{"compound": "Zn2SSe", "space_group": "Cm", "system": "Cm order with 44% unlike pairs", "method": "hybrid DFT (HSE06)", "theoretical band gap [eV]": 2.65}
{"compound": "orthorhombic AgCNS", "space_group": "Pnnm", "system": "+2% uniaxial strain along [001], other dimensions held", "method": "evGW0@r2SCAN", "theoretical smallest direct gap [eV]": 4.032}
{"compound": "orthorhombic Ag3F6Rb", "space_group": "Cmmm", "method": "SOGGA", "theoretical band gap [eV]": 0.00}
{"compound": "trigonal O8PbZn7", "space_group": "P3m1", "system": "+3% equibiaxial strain in (0001)", "method": "DFT (r2SCAN)", "mean electron mass [electron masses]": 0.56}
{"compound": "triclinic C16H12N2O8PtS4", "space_group": "P-1", "system": "under 2 GPa pressure", "method": "HSE06+D3(BJ)", "remark": "doubtful: the cell isn't fully relaxed", "lowest optical phonon at the zone centre (negative if imaginary) [cm⁻¹]": 64.41}
{"compound": "cubic Fe4MnV", "space_group": "F-43m", "system": "lattice parameters set to VMoFe4 values", "method": "SCAN", "remark": "doubtful", "density of states within about 0.2 eV of the Fermi level [states/eV per atom]": 0.505, "spin polarisation near the Fermi level [%]": -47.06, "largest spin moment on one atom [μB]": 3.756}
{"compound": "rhombohedral CaGa2GeO6", "space_group": "R-3", "method": "MACE-MPA-0 (machine-learned potential)", "elastic constant C44 [GPa]": 29.20, "Poisson's ratio (Hill average)": 0.287, "longitudinal speed of sound in a polycrystal [km/s]": 6.161, "transverse speed of sound in a polycrystal [km/s]": 3.369, "elastic Debye temperature [K]": 482.6}
{"compound": "Ta4Au", "space_group": "Fmmm", "method": "MACE-MPA-0 (machine-learned potential)", "energy of formation [eV per atom]": -0.05}
{"compound": "D019 Mn3Sn", "system": "under 2 GPa pressure", "method": "MS2", "density of states within about 0.2 eV of the Fermi level [states/eV per atom]": 0.792, "spin polarisation near the Fermi level [%]": -38.54, "largest spin moment on one atom [μB]": 3.494, "measured": "Mn3Sn (hexagonal, AB-stacked breathing kagome, P63/mmc) at ambient pressure: ordered moment = 3 μB (for Mn, neutron diffraction)"}
{"compound": "rhombohedral Co3NbRuTa", "space_group": "R3m", "method": "MACE-MPA-0 (machine-learned potential)", "energy of formation [eV per atom]": -0.19}
{"compound": "tetragonal Co4Ga5Rh", "space_group": "P4/mmm", "system": "-0.5% strain applied along the [001] axis", "method": "BEEF-vdW", "density of states within about 0.2 eV of the Fermi level [states/eV per atom]": 0.464, "spin polarisation near the Fermi level [%]": 30.25, "largest spin moment on one atom [μB]": 0.285}
{"compound": "cubic Al2OSr6", "space_group": "Fm-3m", "system": "lattice parameters set to Sr6In2O values", "method": "DFT (r2SCAN)", "density of states within about 0.2 eV of the Fermi level [states/eV per atom]": 1.154}
{"compound": "tetragonal GeRh8", "space_group": "I4/mmm", "system": "+1.5% equibiaxial strain in (110)", "method": "DFT (r2SCAN)", "lattice constant a [Å]": 8.041, "lattice constant c [Å]": 3.875, "density [g/cm³]": 11.88, "mean distance to the nearest neighbour [Å]": 2.654, "shortest distance from Ge to its first shell of neighbours [Å]": 2.656, "longest distance from Ge to its first shell of neighbours [Å]": 2.777}
{"compound": "monoclinic Cd4Se3Te", "space_group": "Cm", "system": "-1.2% equibiaxial strain in (100)", "method": "vdW-DF-cx", "mean electron mass [electron masses]": 0.06}
{"compound": "cubic O2P", "space_group": "Im-3", "method": "rev-vdW-DF2", "volume [Å³ per atom]": 14.8}
{"compound": "hexagonal Cd3Ru2Y", "space_group": "P6/mmm", "system": "under 10 GPa pressure", "method": "HISS", "volume [Å³ per atom]": 18.4}